Benchmark for K3Na3Nb8P5O35 (R32)

Lattice constant a
- experiment: 8.961 Å (diffraction)
- calculated, GGA-PBEsol: 9.008 Å

Lattice constant c
- experiment: 30.204 Å (diffraction)
- calculated, GGA-PBEsol: 30.38 Å

Volume
- experiment: 12.97 Å³/atom (diffraction)
- calculated, r²SCAN: 13.18 Å³/atom